Computed values

GFN1-xTB (tight binding) gives a sheet of Zr2SnPtS8 a calculated bandgap energy of 0.80 eV.
PBE0 predicts that GaInPSb (Pmm2, No. 25) (remark: doubtful: the step to a band edge, which was taken from another method's bands, may not hold here) has a calculated bandgap energy of 0.00 eV.
GLLB-SC gives CsGeI2Br (Pmmm, No. 47) ([100] axis strained uniaxially by +2%) a calculated bandgap energy of 2.77 eV.
hybrid DFT (HSE06) predicts that PbBi2TiO6 (R32) (at 6 GPa) has a calculated bandgap energy of 1.65 eV.
DFT-PBE gives ordered PtGe0.25Si0.75 (Pmc21, No. 26) ([010] axis strained uniaxially by -2%) a calculated bandgap energy of 0.00 eV.
HSE06@PBE predicts that tantalum pentoxide (Pmmn, No. 59) ((100) in-plane biaxial strain of +3%) has a calculated bandgap energy of 4.42 eV. As measured, unstrained Ta2O5 (phase not stated) has a band gap of 4.2 eV (300 K).
mBJ gives PtPdTe4 (P21/c, No. 14) (+2.4% strain along [001], no Poisson relaxation) a calculated bandgap energy of 0.00 eV.
DFT-PBE predicts that CaSm (R-3m, No. 166) has a calculated bandgap energy of 0.00 eV.
PBE+D3(BJ) gives InGaSbAs (R3m, No. 160) a calculated bandgap energy of 0.00 eV.
DFT-PBEsol predicts that La2GaAlO6 (R-3) (on the lattice of In2GaAlO6) has a calculated bandgap energy of 3.80 eV.
hybrid DFT (HSE06) predicts that K2TaVO6 (Amm2, No. 38) has a calculated bandgap energy of 3.34 eV.
HSE06@PBE predicts that hexagonal GST (P-3m1, No. 164) (remark: doubtful: the k-points may have missed a band edge, or a crossing of bands) has a calculated bandgap energy of 0.46 eV. Experimentally, Ge2Sb2Te5 (P-3m1) has an optical gap of 0.5 eV (hexagonal).
PBE+D3(BJ) gives Cs2AgBiIBr5 (I4mm, No. 107) a calculated bandgap energy of 1.04 eV.
HSE06@PBE predicts that TlSnF3 (Pm-3m, No. 221) has a calculated bandgap energy of 0.90 eV.
AM05 predicts that K2MgH4 (I4/mmm, No. 139) ((001) in-plane biaxial strain of +3.6%) has a calculated bandgap energy of 3.26 eV.
DFT-PBEsol gives Ge2Sb2S5 (Cm, No. 8) ((001) in-plane biaxial strain of -2%) (remark: doubtful: the gap is so narrow that the bands may be crossed or inverted) a calculated bandgap energy of 0.03 eV.
GW (G0W0 from PBEsol) gives CsBa2PI2 (P-6m2) (+1.12% shear strain between [0001] and [11-20]) a calculated bandgap energy of 2.01 eV.
DFT-PBEsol gives Y2Pd8GaAl (Cmmm, No. 65) a calculated bandgap energy of 0.00 eV.
vdW-DF2 gives ordered Mg0.4Zn0.6O (R3m, No. 160) (P = 4 GPa) a calculated bandgap energy of 1.57 eV. In experiments on Mg0.4Zn0.6O (alloy, wurtzite, P63mc), the optical gap is 4.35 eV (film, 298 K, approximate, excitonic absorption edge, barrier layers, optical transmittance).
DFT-PBE gives Yb (Fm-3m) a calculated bandgap energy of 0.00 eV. In the lab, Yb (phase not stated) shows a band gap of 0 eV (a metal, no gap).
DFT (LDA) predicts that AlBN2 (P-6m2, No. 187) has a calculated bandgap energy of 2.25 eV.
DFT-PBE predicts that silica (Ima2, No. 46) ((001) in-plane biaxial strain of -0.8%) has a calculated bandgap energy of 6.71 eV. Experiment gives unstrained SiO2 (phase not stated) a band gap of 9.0 eV (300 K).
MS2 predicts that TiNbCu4 (F-43m, No. 216) has a calculated bandgap energy of 0.00 eV.
GW (G0W0 from PBE) predicts that zinc-blende magnesium oxide has a calculated bandgap energy of 5.96 eV. Measurements on MgO (magnesia, Fm-3m) find a band gap of 7.8 eV.
DFT-PBE predicts that Mg2Pb3Se5 (I4/mmm, No. 139) (+1.6% strain along [100], no Poisson relaxation) has a calculated bandgap energy of 0.68 eV.
DFT-PBE predicts that InPO4 (Cmmm) has a calculated bandgap energy of 0.78 eV. As measured, InPO4 (orthorhombic, Cmcm) has a band gap of 4.5 eV.
WC predicts that TiCo6Ge6 (P6/mmm) has a calculated bandgap energy of 0.00 eV.
WC predicts that Pd2Cu3 (P4/mmm, No. 123) has a calculated bandgap energy of 0.00 eV.
DFT-PBE predicts that SrAgNiAs2 (I-4m2, No. 119) ((001) in-plane biaxial strain of +1%) has a calculated bandgap energy of 0.00 eV.
hybrid DFT (HSE06) gives ordered Zr0.5Ti0.5O2 (P2/c, No. 13) (+2% biaxial strain in (010), no Poisson relaxation) a calculated bandgap energy of 4.32 eV. Experiment gives unstrained Zr0.5Ti0.5O2 (alloy, Pbcn) a band gap of 3.65 eV (diffuse reflectance at room temperature).
HSE06@PBE predicts that Mg3ZnSi2O8 (R-3m, No. 166) ((0001) in-plane biaxial strain of +2.4%) has a calculated bandgap energy of 4.93 eV.
DFT-PBE gives EuPbTe2 (R-3m, No. 166) (remark: doubtful: the gap is so narrow that the bands may be crossed or inverted) a calculated bandgap energy of 0.09 eV.